DFT results

[PET-OMAD-S (machine-learned potential)] YScInN3 (I4mm) (remark: without LO-TO splitting): highest Γ-point phonon frequency = 583 cm^-1
[rev-vdW-DF2] orthorhombic SiSe2 (Ibam), +1.5% biaxial strain in the (001) plane (remark: without LO-TO splitting): highest Γ-point phonon frequency = 485 cm^-1 [measured: unstrained SiSe2 (bulk chain structure of edge-sharing tetrahedra, Ibam): highest zone-centre phonon 515 cm⁻¹ (Raman)]
[PBE] Al4NP2As (R3m) (remark: without LO-TO splitting): highest Γ-point phonon frequency = 662 cm^-1
[PBE] TaCo2Al (P4/mmm) (remark: without LO-TO splitting): highest Γ-point phonon frequency = 335 cm^-1
[PET-OMAD-S (machine-learned potential)] Ge3Si3N8 (P-6) (remark: without LO-TO splitting): highest Γ-point phonon frequency = 969 cm^-1
[PBEsol] LuTaO4 (P-4m2) (remark: without LO-TO splitting): highest Γ-point phonon frequency = 672 cm^-1
[r2SCAN] rutile TiO2, +1% biaxial strain in the (001) plane, other dimensions held (remark: without LO-TO splitting): highest Γ-point phonon frequency = 787 cm^-1 [measured: unstrained TiO2 (rutile, P42/mnm): highest zone-centre phonon 24.78 THz (B2g mode, Raman scattering)]
[PET-OMat-S (machine-learned potential)] Na2BaNBr (P4/mmm) (remark: without LO-TO splitting): highest Γ-point phonon frequency = 315 cm^-1
[PBE] B20 PtAl (remark: without LO-TO splitting): highest Γ-point phonon frequency = 328 cm^-1
[PET-OMat-S (machine-learned potential)] ZrMoN2 (P-3m1) (remark: without LO-TO splitting): highest Γ-point phonon frequency = 529 cm^-1
[MACE-MPA-0 (machine-learned potential)] Co4Cu3Al7 (P3m1) (remark: without LO-TO splitting): highest Γ-point phonon frequency = 334 cm^-1
[rVV10] Ga2AlB2N5 (Imm2) (remark: without LO-TO splitting): highest Γ-point phonon frequency = 966 cm^-1
[PET-OMat-S (machine-learned potential)] Li2Cr3SeO8 (R-3m) (remark: without LO-TO splitting): highest Γ-point phonon frequency = 588 cm^-1
[PBEsol] ZrO2 (P42/nmc), -3% uniaxial strain along [001] (remark: without LO-TO splitting): highest Γ-point phonon frequency = 679 cm^-1 [measured: unstrained ZrO2 (tetragonal, P42/nmc): highest zone-centre phonon 648 cm⁻¹ (powder, Raman spectroscopy)]
[SevenNet-0 (machine-learned potential)] BaGdSi4 (Immm) (remark: doubtful: it relaxed to a cell whose proportions differ from the given one's by over 8%; without LO-TO splitting): highest Γ-point phonon frequency = 318 cm^-1
[PBEsol] LiInO2 (I41/amd), -1.5% biaxial strain in the (001) plane (remark: without LO-TO splitting): highest Γ-point phonon frequency = 587 cm^-1
[PBEsol] delta-TiN (remark: without LO-TO splitting): highest Γ-point phonon frequency = 536 cm^-1
[PBEsol] AgLi (Pm-3m), on the lattice of AgMg (remark: without LO-TO splitting): highest Γ-point phonon frequency = 266 cm^-1
[rev-vdW-DF2] CdI2-type SnSe2, +1.5% biaxial strain in the (0001) plane (remark: without LO-TO splitting): highest Γ-point phonon frequency = 220 cm^-1
[PBEsol] Mg2HgSeTe2 (I-4m2), +3.6% biaxial strain in the (001) plane (remark: without LO-TO splitting): highest Γ-point phonon frequency = 251 cm^-1
[PBEsol] PbGe7 (P3m1) (remark: without LO-TO splitting): highest Γ-point phonon frequency = 267 cm^-1
[MACE-MPA-0+D3(BJ) (machine-learned potential)] β-TeO3, +2.25% shear strain between [0001] and [11-20] (remark: without LO-TO splitting): highest Γ-point phonon frequency = 772 cm^-1
[PBE] CoPt (Pm-3m) (remark: without LO-TO splitting): highest Γ-point phonon frequency = 196 cm^-1
[PET-OMat-S (machine-learned potential)] Y2Sc2InN5 (R3m) (remark: without LO-TO splitting): highest Γ-point phonon frequency = 586 cm^-1